| formula | symmetry | system | experiment | theory | result |
|---|---|---|---|---|---|
| ordered Cd0.5Hg0.5Te | P3m1 | -0.5% uniaxial strain along [11-20] | - | PET-OMAD-S (machine-learned potential) | strain energy 0.093 meV atom⁻¹; longitudinal stress in uniaxial tension (+) or compression (−) -0.171 GPa |
| ordered Cd0.5Zn0.5S | P3m1 | +2.4% biaxial strain in the (10-10) plane | - | GGA-PBE | directionally averaged hole effective mass (harmonic mean) 0.475 m0; strain energy 7.626 meV atom⁻¹; mean in-plane normal stress in the tension-positive convention 2.344 GPa |
| NaLiTaNbO6 | R3 | +1% uniaxial strain along [1-100] | - | PET-MAD-S 1.6 (machine-learned potential) | strain energy 0.639 meV atom⁻¹; longitudinal stress in uniaxial tension (+) or compression (−) 1.729 GPa |
| HfZr5N6 | Pmmm | +5.4% shear strain between [010] and [100] | - | PET-OMat-S (machine-learned potential) | strain energy 11.35 meV atom⁻¹; τ_shear 5.745 GPa |
| Ta2VSi3C6 | P3m1 | - | - | PET-OMAD-S (machine-learned potential) | formation enthalpy 0.0 eV atom⁻¹ |
| SrAg4AsSb | R3m | - | - | PET-OMAD-S (machine-learned potential) | single-crystal elastic constant C44 11.44 GPa; ν_VRH 0.405; polycrystalline longitudinal sound velocity 3.136 km s⁻¹; v_t (polycrystal) 1.254 km s⁻¹; θ_D^el 152.7 K |
| Ca2AsI | R-3m | - | - | GGA-PBE | formation enthalpy -1.5 eV atom⁻¹ |
| PdNb2S3Se3 | Cm | -1.6% uniaxial strain along [010] | - | vdW-DF2 | computed bandgap 0.0 eV |
| ordered PbTe0.5S0.5 | Cm | - | - | r²SCAN | computed E_g (direct) 1.027 eV |
| rutile germanium dioxide | - | +1% biaxial strain in the (001) plane, other dimensions held | - | PET-OMAD-S (machine-learned potential) | strain energy 2.608 meV atom⁻¹; mean in-plane normal stress in the tension-positive convention 4.292 GPa |
| cubic perovskite barium titanate | - | - | band gap 3.41 eV (thermal gap from high-temperature equilibrium conductivity (above 600 C), conductivity minimum vs PO2) | r2SCAN0 | computed E_g (direct) 4.273 eV |
| Al4SbPAs2 | Pm | - | - | GGA-PBEsol | m_e* 0.29 m0 |
| PtNi3Si4 | Pm | +0.5% biaxial strain in the (001) plane | - | SCAN | near-Fermi-level density of states (DOS, window half-width ≈ 0.2 eV) 0.265 states/eV per atom |
| Sr2AlFeO6 | P4/mmm | - | - | GGA-PBEsol | theoretical density 5.465 g cm⁻³; average nearest-neighbor distance 2.018 Å; a-axis lattice constant 3.766 Å; lattice constant c 7.586 Å; mean Al-site bond distance (CN = 6) 1.914 Å |
| Ga3AsP2 | Imm2 | - | - | MACE-MPA-0 (machine-learned potential) | volume per atom 22 Å³ per atom |
| KNiZr2F11 | P-1 | - | - | PBE+U | maximum local spin moment 1.860 μB |
| KCdSb | P4/nmm | +1.5% uniaxial strain along [110] | - | r²SCAN | computed bandgap 0.0 eV |
| Al2PBi | R-3m | +1.2% biaxial strain in the (0001) plane | - | GGA-PBEsol | computed bandgap 0.0 eV |
| SnGeS2 | P4/mmm | - | - | LDA | B_0 67 GPa |
| Li2TaNbO6 | R-3 | +2.4% uniaxial strain along [1-100] | - | MACE-MPA-0 (machine-learned potential) | volume per atom 11 Å³ per atom |
| rutile TiO2 | P42/mnm | -1% biaxial strain in the (001) plane | unstrained TiO2 (rutile, P42/mnm): band gap 3.03 eV | HSEsol | computed bandgap 3.3 eV |
| Ga2AlN3 | Cmc21 | -0.8% biaxial strain in the (001) plane | Ga2AlN3 (alloy, P63mc): band gap 4.09 eV (film, photoluminescence peak) | LDA | computed bandgap 2.7 eV |
| B20 cobalt monosilicide | P213 | - | - | AM05 | volume per atom 11 Å³ per atom |
| Ga2Al2N2AsP | P2 | - | - | r²SCAN | a-axis lattice constant 4.982 Å; unit-cell edge length b 4.987 Å; lattice constant c 5.018 Å; theoretical density 4.360 g cm⁻³; average nearest-neighbor distance 2.083 Å; lattice angle β of the conventional cell 90.13 ° |